First-principles data

We ran DFT-HSE06 on AlB2-type manganese diboride (applied [0001]–[11-20] shear of +3.38%) (remark: doubtful: the result may have an error that comes from the set-up or the analysis) and found that its largest atomic spin magnetic moment is 3.600 μB. Measurements on unstrained MnB2 (P6/mmm) find an ordered moment of 2.6 μB (powder, for Mn, neutron diffraction).
When Mn2Fr2BrCl5 (Amm2) is calculated with r²SCAN+rVV10 (remark: not the ground state), the largest atomic spin magnetic moment is 4.543 μB and the enthalpy of mixing ΔH_mix from the P63/mmc end members FrMnCl3 and FrMnBr3 is 2.826 meV/atom.
We ran DFT-PBEsol on ZnVCaF6 (P312) (+2.4% (0001) biaxial strain) and found that its largest atomic spin magnetic moment is 2.354 μB, its energy relative to the unstrained structure is 4.067 meV/atom and its mean biaxial stress (tension positive) is 2.120 GPa.
When RuLaBa2O6 (R-3) (uniaxial strain ε = +2% along [11-20]) is calculated with PBEsol+SOC (remark: not the ground state), the largest atomic spin magnetic moment is 1.925 μB and the maximum magnitude of the site-projected orbital moment is 0.032 μB. In the lab, unstrained RuLaBa2O6 (P-1) shows an ordered moment of 1.96 μB (powder, for Ru, neutron diffraction).
When Ga3GdO6 (R3) is calculated with DFT-r2SCAN, the largest atomic spin magnetic moment is 6.898 μB.
We ran DFT (LDA) on LiFe2IO6 (R3) (on the lattice of LiNi2IO6) and found that its largest atomic spin magnetic moment is 3.280 μB.
We ran DD-r²SCANH on GaAlCr2S6 (Cm) and found that its largest atomic spin magnetic moment is 2.952 μB.
When YCrF6 (R-3) (-1.5% biaxial strain in the (0001) plane) is calculated with DFT-HSE06, the largest atomic spin magnetic moment is 2.578 μB, the energy relative to the unstrained structure is 0.826 meV/atom and the mean biaxial stress (tension positive) is -0.377 GPa.
When CoC2N2S2 (C2/m) (at 1 GPa) is calculated with r²SCAN+rVV10, the largest atomic spin magnetic moment is 2.467 μB. Measurements on CoC2N2S2 (C2/m) at ambient pressure find an ordered moment of 3.02 μB (for Co, 1.5 K, neutron powder diffraction).
When SnMnTl2Se4 (I-42m) is calculated with r²SCAN+rVV10 (remark: doubtful: the result may have an error that comes from the set-up or the analysis), the largest atomic spin magnetic moment is 4.457 μB.
When CrTi2SiC4 (P3m1) is calculated with DFT-r2SCAN, the largest atomic spin magnetic moment is 1.873 μB.
When Sn2VS5Se (P3m1) is calculated with HSE06+D3(BJ), the largest atomic spin magnetic moment is 1.232 μB.
We ran DFT-PBEsol on Mn2La2O3Te2 (I4/mmm) and found that its largest atomic spin magnetic moment is 3.719 μB.
We ran DFT-PBEsol on CuV2O6 (P-1) (+1% uniaxial strain along [001]) and found that its largest atomic spin magnetic moment is 0.563 μB, its energy relative to the unstrained structure is 0.222 meV/atom and its uniaxial tensile stress (negative in compression) is 0.561 GPa. Measurements on CuV2O6 (P-1) find an ordered moment of 0.72 μB (for Cu, assuming one of two possible magnetic structures, extrapolated to 0 K, by neutron diffraction, on a powder).
When Co2MgSr3O6 (C2) is calculated with r²SCAN+rVV10 (remark: not the ground state), the largest atomic spin magnetic moment is 2.421 μB and the enthalpy of mixing ΔH_mix from the P3121 end members SrMgO2 and SrCoO2 is -3.943 meV/atom.
When CuSiSO2 (Pmc21) (at 4 GPa) is calculated with r²SCAN+rVV10 (remark: doubtful: the k-mesh, or the interpolation on it, may be too coarse), the largest atomic spin magnetic moment is 0.255 μB.
We ran PBEsol+SOC on VAlGaInAs4 (Pm) and found that its largest atomic spin magnetic moment is 1.874 μB and its maximum magnitude of the site-projected orbital moment is 0.037 μB.
When TaCrSr2O6 (I4/m) is calculated with DFT-r2SCAN (remark: not the ground state), the largest atomic spin magnetic moment is 2.504 μB.
We ran vdW-DF2 on WMoSc2Mg2O8 (C2/m) (remark: not the ground state; doubtful: the run may have ended in a false, metastable or unconverged electronic or spin state) and found that its largest atomic spin magnetic moment is 0.034 μB.
We ran DFT-HSE06 on Mo2SSe2Te (P3m1) (at the lattice parameters of Sn2SSe2Te) and found that its largest atomic spin magnetic moment is 2.061 μB.
When RuFeBaO6 (P312) is calculated with r²SCAN+SOC, the largest atomic spin magnetic moment is 2.571 μB, the maximum magnitude of the site-projected orbital moment is 0.026 μB and the enthalpy of mixing ΔH_mix from the P-31m end members BaRu2O6 and BaFe2O6 is -3.507 meV/atom.
We ran DFT-r2SCAN on VGeO4 (I-4) (-1% uniaxial strain along [001]) and found that its largest atomic spin magnetic moment is 0.797 μB, its energy relative to the unstrained structure is 0.234 meV/atom and its uniaxial tensile stress (negative in compression) is -0.414 GPa.
When PtCoF6 (R-3) (+0.8% (10-10) biaxial strain) is calculated with DFT-PBEsol, the largest atomic spin magnetic moment is 2.588 μB, the energy relative to the unstrained structure is 0.415 meV/atom and the mean biaxial stress (tension positive) is 0.677 GPa.
When WVTe4 (R3m) (on the lattice of WMoTe4) is calculated with DFT-HSE06, the largest atomic spin magnetic moment is 1.463 μB.
We ran r²SCAN+D3(BJ) on RuNO2F6 (Cmmm) and found that its largest atomic spin magnetic moment is 1.825 μB.
We ran PBEsol+U on Pb2FeNbO6 (P4/mmm) and found that its largest atomic spin magnetic moment is 4.343 μB. Measurements on PbFe0.5Nb0.5O3 (alloy, rhombohedral perovskite, R3) find an ordered moment of 2.55 μB (polycrystal, for Fe, 4.2 K, neutron diffraction).
We ran DFT-HSE06 on AlVCdO4 (Imma) and found that its largest atomic spin magnetic moment is 1.669 μB.
We ran MS0 on VYOSe2 (C2/m) and found that its largest atomic spin magnetic moment is 1.898 μB.
When NbCoO3 (R-3) is calculated with DFT-r2SCAN, the largest atomic spin magnetic moment is 2.103 μB.
When V2W2SSe7 (P3m1) is calculated with HISS, the largest atomic spin magnetic moment is 1.265 μB.
We ran LDA+U on ULi3O4 (I4/mmm) and found that its largest atomic spin magnetic moment is 1.077 μB.
When CoCa2O3 (P-3m1) (at the lattice parameters of Ca2MnO3) is calculated with optB88-vdW, the largest atomic spin magnetic moment is 2.555 μB.